Computed values

ordered Si<sub>0.25</sub>Ge<sub>0.75</sub> (space group #156), +1.5% biaxial strain in the (0001) plane, other dimensions held by PBEsol0 → calculated band gap 1.4 eV
δ-HAlO<sub>2</sub> (space group #58) by PBE+D3(BJ) → density 3.576 g/cm³, mean distance to the nearest neighbour 1.386 Å, lattice constant a 4.166 Å, lattice constant b 4.703 Å, lattice constant c 2.843 Å, shortest distance from Al to another atom 1.917 Å [measured: HAlO2 (diaspore, Pnma): density = 3.378 g/cm³ (298 K, X-ray density)]
ordered Cd<sub>0.5</sub>Zn<sub>0.5</sub>S (space group #156), +4.5% biaxial strain in the (0001) plane by DFT (PBE) (remark: without LO-TO splitting) → top optical phonon 309 cm⁻¹
ScSbTe<sub>3</sub>, atomically thin sheet by DFT (PBE) → mean distance to the nearest neighbour 2.935 Å, height between the outermost atoms 7.247 Å, lattice constant a 4.205 Å, lattice constant b 7.347 Å, mean distance from the Sc site to its 6 nearest neighbours 2.973 Å
Ti<sub>4</sub>VCN<sub>4</sub> (space group #160), +1.5% biaxial strain in the (0001) plane by DFT-LDA → volume 9 Å³ per atom
PdAg3 (space group Cmmm) by DFT-LDA → volume 15 Å³ per atom
SrNiOTe (space group #63), at 6 GPa by DFT (PBEsol) → longest distance from Sr to its first shell of neighbours 2.481 Å, change in volume -9.269 %
Cu<sub>2</sub>PbGeS<sub>4</sub> (space group #82), -1.2% biaxial strain in the (001) plane by WC → hole mass (harmonic mean over directions) 0.802 m_e
CuH<sub>4</sub>CoO<sub>4</sub> (space group #2) by r²SCAN+rVV10 (remark: doubtful: it includes the strain energy of another functional's geometry) → energy of formation -1.0 eV per atom
ZrVN<sub>2</sub> (space group #166), on the lattice of ZrTiN2 by DFT (PBEsol) → mean distance to the nearest neighbour 2.166 Å, mean distance from the V site to its 6 nearest neighbours 2.137 Å
IrNi<sub>3</sub>Ge<sub>2</sub>Si<sub>2</sub> (space group #6), at 3 GPa by DFT (PBE) → density of states within about 0.2 eV of the Fermi level 0.288 states/eV per atom
TaMoGeSi<sub>3</sub> (space group #38), -0.75% biaxial strain in the (001) plane by DFT (PBEsol) → volume 14 Å³ per atom
ordered Ge<sub>0.5</sub>Si<sub>0.5</sub>O<sub>2</sub> (space group #4) by r2SCAN meta-GGA (remark: doubtful) → hole mass (harmonic mean over directions) 2.829 m_e
K<sub>4</sub>InTaCl<sub>12</sub> (space group #166), -3% biaxial strain in the (0001) plane by DFT (PBEsol) (remark: doubtful) → hole mass (harmonic mean over directions) 1.257 m_e
ZrWSi<sub>4</sub> (space group #3) by DFT (PBEsol) → energy of formation -0.5 eV per atom
MoReS4 (space group P-6m2) by DFT (PBEsol) (remark: doubtful: the average over energy may be far from the value at the Fermi level itself, and can even change the other way) → density of states within about 0.2 eV of the Fermi level 0.601 states/eV per atom
cristobalite-type BPO4 (space group I-4), +2.25% biaxial strain in the (001) plane by r2SCAN meta-GGA → lattice constant a 4.452 Å, lattice constant c 6.579 Å, density 2.693 g/cm³, mean distance to the nearest neighbour 1.476 Å, shortest distance from B to its first shell of neighbours 1.466 Å, longest distance from B to its first shell of neighbours 1.466 Å [measured: unstrained BPO4 (I-4): a = 4.345, c = 6.641 Å (powder, 295 K, X-ray diffraction), density = 2.81 g/cm³]
InSbPAs (space group Pmm2) by DFT (PBEsol) (remark: doubtful) → mean Fermi velocity 6.163 10⁵ m/s
TiMo (space group Cmmm) by r2SCAN meta-GGA → bulk modulus 184 GPa
ordered ZrCoP<sub>0.5</sub>Sb<sub>0.5</sub> (space group #160), at 1.5 GPa by DFT (PBE) → volume 17 Å³ per atom
CuIn<sub>3</sub> (space group #221) by optB88-vdW → density of states within about 0.2 eV of the Fermi level 0.429 states/eV per atom, mean Fermi velocity 13.16 10⁵ m/s
YNbO<sub>4</sub> (space group #14), -1.5% biaxial strain in the (100) plane, other dimensions held by PET-OMAD-S (machine-learned potential) → energy relative to the unstrained cell 7.292 meV/atom, mean in-plane stress, positive in tension -6.064 GPa
rhombohedral In<sub>2</sub>O<sub>3</sub> by PBE0@PBE → calculated smallest direct gap 3.114 eV [measured: In2O3 (Ia-3): band gap = 2.6 eV]
Zn2AsBr (space group P3m1) by PBE+D3(BJ) → lattice constant a 4.125 Å, lattice constant c 6.832 Å, density 4.710 g/cm³, mean distance to the nearest neighbour 2.447 Å
VW<sub>3</sub>Ge<sub>2</sub>Si<sub>6</sub> (space group #8), +1% biaxial strain in the (100) plane by PET-OMat-S (machine-learned potential) → energy relative to the unstrained cell 3.548 meV/atom, mean in-plane stress, positive in tension 4.008 GPa
Na<sub>2</sub>SrGeS<sub>4</sub> (space group #121), -1.5% uniaxial strain along [001] by r2SCAN meta-GGA → volume 24 Å³ per atom [measured: unstrained Na2SrGeS4 (R3c): volume = 23.15 Å³/atom (296 K, diffraction)]
ordered Cd<sub>0.2</sub>Hg<sub>0.2</sub>Zn<sub>0.6</sub>Te (space group #8), Cm order with 67% unlike pairs by DFT (PBEsol) → energy of formation -0.3 eV per atom
Gd<sub>2</sub>GaSbO<sub>7</sub> (space group #74) by PBE+U → volume 13 Å³ per atom
cassiterite (SnO<sub>2</sub>), +3% biaxial strain in the (001) plane by MS2 → lowest optical phonon at the zone centre (negative if imaginary) 138.1 cm⁻¹
CoPdNi<sub>2</sub> (space group #119) by DFT (PBEsol) → net moment 0.8 μB per atom
Rh by CHGNet 0.3.0 (machine-learned potential) → longitudinal speed of sound in a polycrystal 5.004 km/s, transverse speed of sound in a polycrystal 2.156 km/s, elastic Debye temperature 299.2 K [measured: longitudinal speed of sound = 6.194 km/s (298 K), transverse speed of sound = 3465 m/s, or 3.465 km/s (polycrystal, 293 K), Debye temperature = 480 K (compiled low-temperature limit)]
SnSi5 (space group P3m1) by r2SCAN meta-GGA → elastic constant C33 181.7 GPa, elastic constant C44 51.10 GPa, Poisson's ratio (Hill average) 0.220, Vickers hardness (empirical estimate) 8.614 GPa, longitudinal speed of sound in a polycrystal 7.030 km/s, transverse speed of sound in a polycrystal 4.213 km/s